Calculated properties

fluorite cadmium(II) fluoride in Fm-3m, cubic, -4.5% [110] uniaxial strain by GGA-PBEsol -> calculated Eg (direct) 3.286 eV [measured: unstrained CdF2 (Fm-3m): smallest direct gap 8.7 eV]
SrCaTi2O6 in I-42m by LDA -> calculated Eg (direct) 2.245 eV